formula	symmetry	system	method	remark	result	experiment
HgZnSSe	No. 160	-	GGA-PBEsol	-	compression modulus 60 GPa	-
Cd5S4Se	No. 8	+2% biaxial strain parallel to (010)	PBE0@PBE	-	calculated band-gap energy 2.26 eV	-
stannite Cu2MnSnS4	No. 121	+1.5% biaxial strain parallel to (001)	PET-OMat-S (machine-learned potential)	-	volume 20.8 A^3/atom	-
Mo2Nb3N5	R-3m	-	PET-MAD-S 1.6 (machine-learned potential)	-	shear modulus (VRH average) 42.61 GPa; Hill-averaged Young's modulus 121.2 GPa; second-order elastic constant C11 331.4 GPa; second-order elastic constant C12 229.4 GPa; second-order elastic constant C13 225.0 GPa; second-order elastic constant C33 308.1 GPa	-
GeSSe	No. 156	-	PBE+D3(BJ)	-	density 4.887 g/cc; mean NN distance 2.481 Å; lattice parameter a 3.513 Å; c-axis length 5.840 Å; average Ge-site bond length (6 nearest neighbors) 2.494 Å	GeSSe (α): density 4 g/cm³
CsKHCl	No. 99	-1.2% uniaxial deformation along [001]	HSE06@PBE	-	calculated Eg (direct) 4.307 eV	-
VPF	No. 65	-	GGA-PBEsol	not the ground state	E_f -1.17 eV/atom	-
Ba3ZnP2S	P4/mmm	-	PBE+D3(BJ)	-	hole effective mass mh* harmonically averaged over directions 0.341 m0; second-order elastic constant C11 70.15 GPa; second-order elastic constant C12 35.96 GPa; second-order elastic constant C13 9.89 GPa; second-order elastic constant C33 95.77 GPa	-
spinel LiTi2O4	-	+3% biaxial strain parallel to (001)	PET-MAD-S 1.6 (machine-learned potential)	-	volume 10.8 A^3/atom	unstrained LiTi2O4 (Fd-3m): volume 10.55 Å³/atom (diffraction)
Ga2PSb	P-4m2	-	PBE+D4	-	calculated band-gap energy 0.15 eV	-
Sr2OCl2	No. 65	-	SevenNet-0+D3(BJ) (machine-learned potential)	without LO-TO splitting	highest Γ-point phonon frequency 402 cm-1	-
ZnSn3O4	No. 99	-	PBE+D3(BJ)	-	CBM effective mass 0.49 m0	-
CdZnSSe	No. 156	+1.5% biaxial strain in (0001), no Poisson relaxation	PET-MAD-S 1.6 (machine-learned potential)	-	total energy per atom referenced to zero strain 4.263 meV atom⁻¹; average in-plane stress (tensile positive) 1.845 GPa	-
Rb2Fe3Ge5O14	No. 2	-	r²SCAN	-	net spin moment 0.17 μ_B/atom	-
B2 NiMn	-	+1% biaxial strain parallel to (001)	MEAM (force field)	without LO-TO splitting	highest Γ-point phonon frequency 317 cm-1	-
PbPS3	No. 14	lattice fixed to that of PbPSe3	LDA	-	CBM effective mass 0.65 m0	-
CsRbSc2Se4	No. 12	-	GGA-PBE	-	calculated Eg (direct) 1.476 eV	-
Mn3O4	No. 43	-2.4% uniaxial deformation along [001]	PBE+U	-	net spin moment 0.00 μ_B/atom	unstrained Mn3O4 (spinel): saturation moment per atom 0.264 μB
Sn3N4	I-43d	-	PBE+D3	-	calculated band-gap energy 0.25 eV	Sn3N4 (γ, spinel, Fd-3m): band gap 1.55 eV
Pd5Ge2Si3	C2/m	at 6 GPa	GGA-PBE	doubtful: the average over energy may be far from the value at the Fermi level itself, and can even change the other way	electronic DOS in a window of about ±0.2 eV centered on the Fermi energy 0.322 states/eV per atom	-
TlGaSeTe	Fmmm	-	PET-OMat-S (machine-learned potential)	without LO-TO splitting	highest Γ-point phonon frequency 243 cm-1	-
Zn2SSe	Ima2	-	MACE-MPA-0 (machine-learned potential)	-	configurational energy (R3m ordering taken as zero) -0.594 meV atom⁻¹	-
ScMg2TaO6	No. 25	-	LDA	doubtful: it includes the strain energy of another functional's geometry	E_f -3.04 eV/atom	-
SrHfSb2Te2	No. 99	-2.25% biaxial strain in (100), no Poisson relaxation	PET-OMAD-S+D3(BJ) (machine-learned potential)	-	total energy per atom referenced to zero strain 11.29 meV atom⁻¹; average in-plane stress (tensile positive) -3.285 GPa	-
h-ScN	P63/mmc	-	GW (G₀W₀@LDA)	-	calculated Eg (direct) 2.340 eV	ScN (rock-salt, Fm-3m): smallest direct gap 2.1 eV
zinc-blende AlSb	-	-	LDA	-	volume 28.8 A^3/atom	volume 28.86 Å³/atom (diffraction)
ScTe	P63/mmc	+1% uniaxial strain along [0001]	GGA-PBEsol	-	total energy per atom referenced to zero strain 0.327 meV atom⁻¹; σ (uniaxial, tension positive) 0.523 GPa	-
B4N3Sb	No. 44	-	LDA	-	electronic DOS in a window of about ±0.2 eV centered on the Fermi energy 0.300 states/eV per atom	-
La2SSe2	P-6m2	-	GGA-PBE	-	volume 35.1 A^3/atom	-
LaZn	Pm-3m	-	revPBE	-	electronic DOS in a window of about ±0.2 eV centered on the Fermi energy 0.954 states/eV per atom; ⟨vF⟩ 4.494 10⁵ m/s; direction-averaged Drude plasma frequency 5.178 eV; orientation-averaged ρλ product 10.79 10⁻¹⁶ Ω m²	-
Ti2TaCo3Ge3	No. 38	-	GGA-PBE	-	E_f -0.50 eV/atom	-
CdPbSSe	No. 25	lattice fixed to that of CdHgSSe	r2SCANh	-	calculated band-gap energy 1.01 eV	-